Calculated properties

## ordered ScSe$_{0.8}$S$_{0.2}$ (I4/m)
r2SCAN meta-GGA results
minimum plasma energy over polarizations: 2.56 eV
ω$_{p}$,mid/ω$_{p}$,max (principal values): 0.47
solar absorptance α$_{s}$ (flat surface): 43 %
light transmittance τ$_{v}$ of a layer of thickness 200 nm under daylight illumination: 0.00 %
plasmonic quality factor −ε$_{1}$/ε$_{2}$ at 555 nm: 0.61
reflectance R at λ = 555 nm: 40 %

## LiHfON (I4$_{1}$md)
r2SCAN meta-GGA results
K$_{0}$: 160 GPa

## Mg$_{3}$Nb$_{6}$O$_{11}$ (P-3m1)
HSE06 hybrid DFT results
V/N: 11.7 Å3/atom
experiment: volume = 11.80 Å³/atom (diffraction)

## CaTaO$_{2}$N (Pmc2$_{1}$)
HSE06 hybrid DFT results
computed direct band gap: 2.82 eV
density: 7.23 g/cm³
energy relative to the most stable decomposition products: 13 meV per atom
experiment: CaTaO2N (perovskite, Pnma): band gap = 2.4 eV

## AgGe$_{2}$As$_{3}$ (Cc)
r2SCAN meta-GGA results
heat of formation: 0.02 eV per atom

## LiInCr4S8 (F-43m)
HSE06 hybrid DFT results
computed direct band gap: 1.84 eV

## ordered CuAlSe$_{1.5}$S$_{0.5}$ (C2)
Boltzmann equation in r2SCAN results
ratio of coherence conductivity κ$_{c}$ to total lattice thermal conductivity κ$_{L}$ at room temperature (BTE with the r2SCAN functional): 1.72 %
ratio of largest to smallest principal lattice thermal conductivity at room temperature from the phonon Boltzmann equation at the r²SCAN level: 1.18
lattice contribution to the thermal conductivity along the least conducting axis at room temperature, calculated by solving the BTE with the r²SCAN functional: 5.08 W/(m K)
r2SCAN Boltzmann-equation mean phonon linewidth relative to frequency at room temperature: 2.35 %
orientation-averaged phonon thermal conductivity at room temperature from r²SCAN Boltzmann transport calculations: 5.54 W/(m K)

## CuCd$_{2}$ (Fddd)
r2SCAN meta-GGA results
K$_{0}$: 79 GPa

## NaCoAs (P4/nmm)
DFT-LDA results
density: 5.35 g/cm³
energy relative to the most stable decomposition products: 22 meV per atom
total DOS at the Fermi energy: 0.72 per eV per atom

## Al$_{2}$Ge$_{2}$O$_{7}$ (C2/c)
an optimally tuned hybrid with spin-orbit coupling results
computed E$_{g}$: 7.32 eV

## perovskite LaZrO$_{2}$N
r2SCAN meta-GGA results
lattice contribution to the thermal conductivity along a at room temperature (Boltzmann transport, r2SCAN functional): 3.08 W/(m K)
phonon thermal conductivity along b at room temperature from r²SCAN Boltzmann transport calculations: 4.19 W/(m K)
lattice contribution to the c-axis thermal conductivity at room temperature from Boltzmann transport theory at the r2SCAN level: 3.46 W/(m K)
Λ at κ$_{cum}$/κ$_{L}$ = 0.5 (r2SCAN phonon BTE, 300 K): 25.5 nm
average LTC at room temperature excluding isotope scattering, from r2SCAN Boltzmann transport calculations: 3.59 W/(m K)
proportion of heat-carrying phonon scattering due to four-phonon interactions in an r2SCAN BTE calculation at room temperature: 10.6 %

## BiSc(PO$_{4}$)$_{2}$ (I-4m2), temperature: 300, grain: 20
Boltzmann equation in PBEsol results
average phonon thermal conductivity at room temperature from Boltzmann transport with the PBEsol functional: 3.12 W/(m K)
smallest principal value of the PBEsol BTE lattice thermal conductivity tensor at room temperature: 2.70 W/(m K)
lattice thermal conductivity anisotropy κ$_{max}$/κ$_{min}$ at room temperature (PBEsol, BTE): 1.47
mean relative phonon linewidth at room temperature (BTE, PBEsol): 3.15 %
interband tunnelling share of κ$_{lat}$ at room temperature (Boltzmann equation, PBEsol functional): 12.29 %
average lattice thermal conductivity for a grain size of 20 nm at room temperature (BTE, PBEsol): 2.02 W/(m K)

## Ca$_{5}$Sb$_{2}$Te$_{2}$ (C2/m)
HSE06 hybrid DFT results
computed direct band gap: 1.12 eV

## Ag5Al6 (C2/m)
r2SCAN meta-GGA results
shear modulus μ: 41 GPa
Young's modulus: 108 GPa

## hexagonal perovskite RbMgH$_{3}$ (P6$_{3}$/mmc)
DD-r2SCANH with spin-orbit coupling results
computed E$_{g}$: 5.14 eV

## BaPdSn$_{3}$ (I4mm), spin-orbit: if heavy
the Boltzmann equation for a metal (on r2SCAN's electron-phonon coupling, with PBEsol's spin-orbit correction) results
resistivity due to phonon scattering at room temperature, calculated with the r2SCAN functional and any correction for spin-orbit interaction: 21.28 μΩ-cm
phonon-limited electrical resistivity at room temperature in the lowest-resistivity direction: 18.74 μΩ-cm
ratio of the resistivity along the least conductive direction to that along the most conductive: 1.56
conduction-electron mean free path at room temperature calculated with r2SCAN plus any correction for spin-orbit interaction: 10.1 nm
electron transport relaxation time τ$_{tr}$ at room temperature (Drude model, r2SCAN, incl. any SOC correction): 11.7 fs
line resistivity at 8 nm linewidth and 300 K (square cross-section, r2SCAN with any spin-orbit coupling correction): 40.0 μΩ-cm